Simulation summary

Compound; Space group; System; Functional; Remark; Result; experiment
VNi2 intermetallic; #63; -; DFT-LDA; -; "electronic density of states near the Fermi level (within about 0.4 eV) 1.010 states/eV per atom; spin polarization ratio near the Fermi energy -0.42 %; largest local magnetic moment (spin contribution) 0.134 μB"; -
L10 IrMn; P4/mmm; +1.8% shear strain between [110] and [001]; DFT-LDA; -; "electronic density of states near the Fermi level (within about 0.4 eV) 1.086 states/eV per atom; largest local magnetic moment (spin contribution) 2.226 μB; elastic strain energy 3.312 meV/atom; stress in shear 4.803 GPa"; -
Co2Si; Fm-3m; -; r²SCAN-L; -; electronic density of states near the Fermi level (within about 0.4 eV) 1.418 states/eV per atom; -
Mg3Al; Fmmm; -; rev-vdW-DF2; -; electronic density of states near the Fermi level (within about 0.4 eV) 0.424 states/eV per atom; -
Zr3Hf3As3PN2; #8; -; DFT (PBEsol); -; "electronic density of states near the Fermi level (within about 0.4 eV) 0.164 states/eV per atom; polycrystalline shear modulus in the Voigt-Reuss-Hill approximation 106.2 GPa; E_Hill 262.6 GPa; largest normal-mode wavenumber at the simulation cell's Brillouin-zone center 458.2 cm-1; mixing enthalpy with respect to R3m HfZrAsP and R3m HfZrAsN 48.49 meV/atom; Poisson's ratio (Voigt–Reuss–Hill average) 0.236"; -
ReWSSe3; #31; -; r2SCAN meta-GGA; -; electronic density of states near the Fermi level (within about 0.4 eV) 0.361 states/eV per atom; -
AuAg2Pt3Ca3Sr3; #5; ε_biax = +2.4% in the (100) plane; r2SCAN meta-GGA; -; "electronic density of states near the Fermi level (within about 0.4 eV) 0.389 states/eV per atom; elastic strain energy 8.789 meV/atom; mean in-plane stress σ_∥ (positive = tensile) 2.111 GPa"; -
zirconium vanadium gallium nitride Zr2VGaN; #36; -; optPBE-vdW; -; "electronic density of states near the Fermi level (within about 0.4 eV) 0.635 states/eV per atom; mixing enthalpy with respect to Cmcm Zr3GaN and Cmcm V3GaN 78.17 meV/atom"; -
tantalum niobium sulfide TaNb5S6; #162; ε_biax = +2% in the (0001) plane; DFT-LDA; -; "electronic density of states near the Fermi level (within about 0.4 eV) 0.606 states/eV per atom; mean in-plane stress σ_∥ (positive = tensile) 6.046 GPa"; -
Mg3Zr2TiPd6 intermetallic; #71; -; r²SCAN+SOC; -; electronic density of states near the Fermi level (within about 0.4 eV) 0.667 states/eV per atom; -
FeCo5 intermetallic; #189; -; r2SCAN meta-GGA; -; "electronic density of states near the Fermi level (within about 0.4 eV) 0.963 states/eV per atom; spin polarization ratio near the Fermi energy -73.39 %; largest normal-mode wavenumber at the simulation cell's Brillouin-zone center 251.1 cm-1; largest local magnetic moment (spin contribution) 2.820 μB; enthalpy of mixing ΔH_mix with respect to pure P63/mmc cobalt and P63/mmc iron -76.06 meV/atom"; -
SnZrNbWS8; #2; -; GFN1-xTB (tight binding); -; "electronic density of states near the Fermi level (within about 0.4 eV) 0.595 states/eV per atom; polycrystalline shear modulus in the Voigt-Reuss-Hill approximation 20.03 GPa; E_Hill 49.46 GPa; Poisson's ratio (Voigt–Reuss–Hill average) 0.235; longitudinal wave speed c_L in a polycrystal 3.314 km s⁻¹; transverse elastic wave velocity in the polycrystal 1.951 km s⁻¹"; -
SrMg2PtSn intermetallic; #42; -; HSE03; -; electronic density of states near the Fermi level (within about 0.4 eV) 0.439 states/eV per atom; -
Ta8CuRuRh2 intermetallic; #139; in the Zr8CuRuRh2 lattice; r2SCAN meta-GGA; -; electronic density of states near the Fermi level (within about 0.4 eV) 1.058 states/eV per atom; -
V4Nb2ZrHfGe4; #107; -; HISS; -; electronic density of states near the Fermi level (within about 0.4 eV) 0.315 states/eV per atom; -
WTaHf2S4Se4; #12; -; DFT-LDA; -; electronic density of states near the Fermi level (within about 0.4 eV) 0.473 states/eV per atom; -
Sc2PdZn intermetallic; #123; -; HSE06 hybrid DFT; -; electronic density of states near the Fermi level (within about 0.4 eV) 0.514 states/eV per atom; -
TaAl2W6Ti3 intermetallic; #44; -; DFT (PBEsol); -; "electronic density of states near the Fermi level (within about 0.4 eV) 0.812 states/eV per atom; polycrystalline shear modulus in the Voigt-Reuss-Hill approximation 75.37 GPa; E_Hill 201.1 GPa; largest normal-mode wavenumber at the simulation cell's Brillouin-zone center 340.2 cm-1; mixing enthalpy with respect to Imm2 TaW2Ti and Imm2 AlW2Ti 17.99 meV/atom; Poisson's ratio (Voigt–Reuss–Hill average) 0.334"; -
titanium iridium silicide Ti2IrSi2; #71; -; vdW-DF2; doubtful: the average over energy may be far from the value at the Fermi level itself, and can even change the other way; electronic density of states near the Fermi level (within about 0.4 eV) 0.826 states/eV per atom; -
L10 PdMn; #123; uniaxial strain ε = +1% along [001]; DFT-LDA; -; "electronic density of states near the Fermi level (within about 0.4 eV) 0.527 states/eV per atom; largest local magnetic moment (spin contribution) 3.595 μB"; unstrained PdMn (CuAuI type, P4/mmm): ordered moment 4.4 μB (for Mn, 298 K, neutron diffraction)
zinc cadmium arsenide ZnCdAs4; #10; -; r2SCAN meta-GGA; -; "electronic density of states near the Fermi level (within about 0.4 eV) 0.378 states/eV per atom; largest normal-mode wavenumber at the simulation cell's Brillouin-zone center 197.8 cm-1; mixing enthalpy with respect to P-3m1 CdAs2 and P-3m1 ZnAs2 13.59 meV/atom"; -
MgTiAg4 intermetallic; #65; -; DFT (PBEsol); -; electronic density of states near the Fermi level (within about 0.4 eV) 0.479 states/eV per atom; -
magnesiocoulsonite (V2MgO4); -; +1.6% axial strain along [001] at fixed cross-section; DFT-LDA; not the ground state; "electronic density of states near the Fermi level (within about 0.4 eV) 0.669 states/eV per atom; spin polarization ratio near the Fermi energy 78.90 %; largest local magnetic moment (spin contribution) 1.968 μB"; V2MgO4 (Fd-3m): ordered moment 0.47 μB (for V, the component along c, at a low temperature, by neutron diffraction, on a single crystal)
TiSi; P21/m; -; WC; -; electronic density of states near the Fermi level (within about 0.4 eV) 0.475 states/eV per atom; -